First-principles data

crystal  symmetry  system  method  remark  result  experimental value
SrMgCu₂  R3̄m  -  MACE-MPA-0 (machine-learned potential)  -  arithmetic mean of the Voigt and Reuss shear moduli 17.45 GPa; Young's modulus (Voigt–Reuss–Hill average) 44.80 GPa; C11 71.97 GPa; C12 37.40 GPa; C13 13.75 GPa; C33 50.38 GPa  -
L12 Ni₃Al  -  -1% uniaxial strain along [001]  PBEsol  without LO-TO splitting  highest phonon wavenumber at q = 0 (without LO–TO splitting) 347 cm^-1  -
CaRu₂S₆  P3̄1m  -  TASK  -  hole conductivity effective mass (directional harmonic mean) 0.525 m0  -
Ru3AgCu2  P4/mmm  -  HSE06  -  formation energy from the elements 0.6 eV atom⁻¹  -
NiNb  P2₁/m  -  HSE06  -  lowest Γ-point phonon frequency excluding acoustic modes (imaginary reported as negative) 83.84 cm^-1  -
ordered In₀.₂₅Ga₀.₅Al₀.₂₅As₀.₂₅Sb₀.₇₅  Cm  -  PBEsol  -  longitudinal sound velocity v_l (polycrystalline) 4.203 km/s; polycrystalline transverse sound velocity 2.374 km/s; Debye temperature from elastic wave velocities 257.4 K  -
Rh₂Sn₃Pb  Fmm2  -  PBEsol  -  calculated energy band gap 0.0 eV  -
ordered Na₀.₅Rb₀.₅BiTe₂  C2  -  PBEsol  -  hole conductivity effective mass (directional harmonic mean) 1.802 m0  -
Hf5Se  C2/m  -  r²SCAN+D3(BJ)-ATM  -  N(E) within ~0.2 eV of E_F 0.897 states/eV per atom  -
ordered MgZr₀.₅Ti₁.₅O₅  Cm  -  r2SCAN  -  maximum zone-centre phonon frequency ω_max of the modelled cell 776.7 cm^-1; alloy formation enthalpy from the Cmcm parent compounds MgTi₂O₅ and MgZr₂O₅ 16.54 meV/atom  -
SrLa  P6̄m2  -  r2SCAN  -  V/N 45 Å3/atom  -
WVSiN  Pmm2  -  AM05  -  N(E) within ~0.2 eV of E_F 0.560 states/eV per atom; average band velocity magnitude at E_F 2.744 10⁵ m/s  -
ordered Mg₀.₅Zn₀.₅NaF₃  Fm3̄m  -  r2SCAN  -  formation energy from the elements -3.1 eV atom⁻¹  -
PdAuIn₂  P4/mmm  at 10 GPa  HSE06  -  lowest Γ-point phonon frequency excluding acoustic modes (imaginary reported as negative) 72.95 cm^-1  -
Mn₄Fe₃Ni  P4/mmm  -  MACE-MPA-0 (machine-learned potential)  -  arithmetic mean of the Voigt and Reuss shear moduli 76.47 GPa; Young's modulus (Voigt–Reuss–Hill average) 189.9 GPa; C11 163.7 GPa; C12 94.80 GPa; C13 104.8 GPa; C33 166.0 GPa  -
CaZnGa₃  I4̄m2  -  r2SCAN  -  lowest Γ-point phonon frequency excluding acoustic modes (imaginary reported as negative) 64.34 cm^-1  -
ordered CuAlS₁.₅Te₀.₅  C2  -  PET-MAD-S 1.6 (machine-learned potential)  -  arithmetic mean of the Voigt and Reuss shear moduli 31.16 GPa; Young's modulus (Voigt–Reuss–Hill average) 81.79 GPa; ν_H 0.312; longitudinal sound velocity v_l (polycrystalline) 5.254 km/s; polycrystalline transverse sound velocity 2.745 km/s; Debye temperature from elastic wave velocities 335.1 K  -
L12 Mn3Ge  Pm-3m  -  HISS  doubtful  lowest Γ-point phonon frequency excluding acoustic modes (imaginary reported as negative) 148.0 cm^-1  -
RhAl₇  P4/mmm  -  PET-OMat-S (machine-learned potential)  -  arithmetic mean of the Voigt and Reuss shear moduli 31.05 GPa; Young's modulus (Voigt–Reuss–Hill average) 81.08 GPa; C11 146.5 GPa; C12 76.94 GPa; C13 34.72 GPa; C33 84.04 GPa  -
Hf₄NiGe  I422  -  r2SCAN  -  formation energy from the elements -0.5 eV atom⁻¹  -
CsPbSb  P63mc  -  LDA (VWN)  -  hole conductivity effective mass (directional harmonic mean) 0.315 m0  -
ordered TlGaSe₁.₅Te₀.₅  R3m  -  r²SCAN+D3(BJ)  without LO-TO splitting  highest phonon wavenumber at q = 0 (without LO–TO splitting) 285 cm^-1  -
CsCu₃O₂  P3̄m1  -  PBEsol+D3(BJ)  -  V/N 19 Å3/atom  volume = 21.65 Å³/atom (diffraction)
Y₄As₃S  Cmmm  -  HISS  -  N(E) within ~0.4 eV of E_F 0.189 states/eV per atom; maximum zone-centre phonon frequency ω_max of the modelled cell 245.5 cm^-1  -
Ti₂WNbRu₄  P4/mmm  -  optPBE-vdW  -  N(E) within ~0.2 eV of E_F 1.418 states/eV per atom  -
alpha-PbO  -  -  LDA  -  calculated energy band gap 1.2 eV  band gap = 1.9 eV (tetragonal, indirect)
3R-WS₂  -  +1.2% uniaxial strain along [1-100]  LDA  -  calculated energy band gap 0.9 eV  unstrained WS2 (3R, R3m): optical gap = 2.07 eV
NbMoSi  Ima2  -  PET-MAD-S 1.6 (machine-learned potential)  -  formation energy from the elements -0.5 eV atom⁻¹  -
ordered In₀.₂₅Ga₀.₂₅Al₀.₅N  I4̄  +1.5% biaxial strain in the (001) plane  r2SCAN  without LO-TO splitting  highest phonon wavenumber at q = 0 (without LO–TO splitting) 713 cm^-1  -
hexagonal-diamond Ge  -  -  PBEsol+SOC  -  calculated energy band gap 0.0 eV  -
VO₂  Fm3̄m  on the lattice of CrO2  r2SCAN  doubtful  calculated energy band gap 0.0 eV  unstrained VO2 (monoclinic): band gap = 0.6 eV (semiconducting phase, approximate value)
Ba4ClF7  Pm  -  LDA  -  electron effective mass m* 0.48 m0  -